Calculations on the (111) Ba3Ge5 surface (Cmcm) with RPBE yield an energy of nitrogen adsorption with the revised Perdew–Burke–Ernzerhof (RPBE) functional of 0.22 eV.

Calculations on Hf2Mn (Fd-3m) with r²SCAN yield a maximum atomic magnetic moment μ_max of 3.04 Bohr magnetons, a volume magnetization μ0M of 0.00 T, an abs(P(EF)) of 0.00 % and an energy of the lowest non-ferromagnetic order relative to the ferromagnetic state of -120 meV per magnetic atom.

Calculations on the point defect P(i) in Sc6IrO12 (R-3) with r²SCAN (remark: may include the filling of a band) yield a binding energy of a single interstitial P atom of 4.06 eV.

With G0W0@r2SCAN, we obtain for Ba3Sc2O6 (I4/mmm) (start: r²SCAN) a smallest direct quasiparticle gap from G0W0 on top of r2SCAN of 3.80 eV and a r2SCAN-based G0W0 direct–fundamental gap difference of 0.00 eV.

Calculations on the (112) ordered Mg1.5Zn1.5Ga4 surface (Immm) with r²SCAN yield a surface energy σ of 0.68 J m⁻².

With r2SCAN with spin-orbit coupling, we obtain for Rb3AuPb4 (Pmmn) (temperature: 300, doping: 20) an electron conductivity effective mass m*c (n = 10²⁰ cm⁻³, T = 300 K) of 0.69 mₑ, a power factor S²σ at optimal electron doping at 300 K for a relaxation time of 10 fs of 8.4 μW/(cm K²), a best-axis power factor S²σ at optimal electron doping at 300 K for a relaxation time of 10 fs of 14.2 μW/(cm K²), a p-type conductivity mass at 300 K and a doping level of 10²⁰ cm⁻³ of 1.04 mₑ, a power factor S²σ at optimal hole doping at 300 K for a relaxation time of 10 fs of 12.3 μW/(cm K²) and a peak thermoelectric power factor (PF) for holes along the most favourable axis at 300 K with a constant relaxation time of 10 fs of 26.4 μW/(cm K²).

Calculations on the point defect Zn(Ge) in ordered BeGeAs1.5P0.5 (C2) with a hydrogen-like model (on r2SCAN's band mass) (remark: a hydrogen-like estimate) yield a defect acceptor level above the valence band edge of 0.04 eV and a deepest defect transition level, from the nearer of the VBM and CBM of 0.14 eV.

Calculations on V5Ge3 (P6_3/mcm) with r2SCAN+rVV10 (remark: the magnetic order is undecided) yield a maximum atomic magnetic moment μ_max of 1.41 Bohr magnetons, a volume magnetization μ0M of 0.16 T and an abs(P(EF)) of 18 %.

With r2SCAN+rVV10, we obtain for the (113) Ag2HgGeTe2S2 surface (Fmm2) a surface energy σ of 0.37 J m⁻².

Calculations on LuSc7Al24N32 (Cmm2) with r2SCANh yield a theoretical band gap with SOC of 4.01 eV, a density of 3.60 g/cm3 and a formation energy ΔEcp relative to the most competing phases of 216 meV per atom.

With r2SCAN+U, we obtain for Zn4Fe4Rh3TiO16 (P-1) a magnetic moment per atom of 0.00 μB/atom.

Calculations on Ni4In (I4/m) with r²SCAN yield a minimum site-exchange energy of two unlike atoms of 0.55 eV.

Calculations on Sc3Ni6Ge2 (Im-3m) with r2SCAN+rVV10 yield a density of 6.89 g/cm3, a formation energy ΔEcp relative to the most competing phases of 20 meV per atom, a cohesive energy Ec of 5.17 eV atom⁻¹ and a DOS at the Fermi level of 0.54 per eV per atom.

Calculations on Sr2SeBr2 (P-3m1) with HSE06+D3 yield a theoretical direct band gap of 4.76 eV, a theoretical band gap with SOC of 4.17 eV, a density of 4.24 g/cm3 and a formation energy ΔEcp relative to the most competing phases of 46 meV per atom.

Calculations on BaCa2In6O12 (P-6) with HSE06 yield a formation energy from the elements of -2.01 eV atom⁻¹.

With r2SCAN+rVV10, we obtain for hafnium triselenide (P2_1/m) a density of 7.30 g/cm3, a formation energy ΔEcp relative to the most competing phases of -14 meV per atom and a cohesive energy Ec of 4.87 eV atom⁻¹.

With r²SCAN, we obtain for Pr2WC2 (P42/mnm) a formation energy from the elements of -0.25 eV atom⁻¹.

Calculations on Li3LaPd2 (P6/mmm) with r²SCAN yield a theoretical electronic band gap of 0.00 eV.

With r2SCAN+rVV10, we obtain for CaGeN (P4/nmm) a bulk modulus of 93 GPa.

With r²SCAN, we obtain for the (010) surface of TiTa2Mo (Immm) a meta-GGA (r2SCAN) adsorption energy for *O of -3.192 eV.

With r²SCAN, we obtain for Fe6Ga2N (P4/mmm) a density of 7.80 g/cm3, a formation energy ΔEcp relative to the most competing phases of 99 meV per atom, a cohesive energy Ec of 4.38 eV atom⁻¹ and a DOS at the Fermi level of 0.33 per eV per atom.

With r2SCAN+rVV10, we obtain for La2O (P4/mmm) an elongation of the Wulff polyhedron of 1.05, a degree of flatness of the equilibrium particle shape of 1, a fraction of the Wulff shape covered by the predominant {hkl} family of 30 %, an average surface energy γ_avg of the Wulff particle of 0.97 J m⁻², a formation energy E_f of 5 nm NPs of -1.883 eV atom⁻¹ and a sphericity of the Wulff shape of 0.95.

Calculations on Sc8Te (I4/mmm) with PBEsol yield a bulk modulus of 61 GPa.

With r2SCAN+U, we obtain for Ca5Co3Si4O16 (P-1) (remark: the magnetic order is undecided) a maximum atomic magnetic moment μ_max of 2.64 Bohr magnetons, a volume magnetization μ0M of 0.30 T and an energy of the lowest non-ferromagnetic order relative to the ferromagnetic state of -1 meV per magnetic atom.

In experiments on CaZrO3 (Pnma), the volume is 12.87 Å³/atom (diffraction). Calculations on orthorhombic perovskite calcium zirconium oxide with HSE06 yield a V/N of 12.8 Å3/atom.

Calculations on Sc2HfN3 (P-3m1) with r²SCAN yield a shear modulus of elasticity of 181 GPa and an elastic modulus (E) of 431 GPa.

With r²SCAN, we obtain for the (10-10) TcIr surface (P-6m2) a surface energy σ of 3.13 J m⁻².

Calculations on the (010) ScTi4N5 surface (Immm) with RPBE (remark: on (010), O next to Sc, H to N and Sc) yield a dissociation barrier of adsorbed H2O (RPBE) of 0.27 eV and a RPBE transition-state energy for H2O dissociation of -0.05 eV.

Calculations on the (011) surface of Mn2Co2GaGe (Pmc21) with RPBE yield an energy of oxygen adsorption with the revised Perdew–Burke–Ernzerhof (RPBE) functional of -0.246 eV.

With r2SCAN+rVV10, we obtain for the (102) Tl3PbBi surface (C2/m) a surface energy σ of 0.44 J m⁻².

Calculations on Sc3CrO6 (R-3) with HSE06 yield a theoretical direct band gap of 5.03 eV.

With r2SCAN+rVV10, we obtain for Y4CoTe (P2_1/m) a maximum atomic magnetic moment μ_max of 1.38 Bohr magnetons, a volume magnetization μ0M of 0.00 T, an abs(P(EF)) of 0.00 % and an energy of the lowest non-ferromagnetic order relative to the ferromagnetic state of -19 meV per magnetic atom.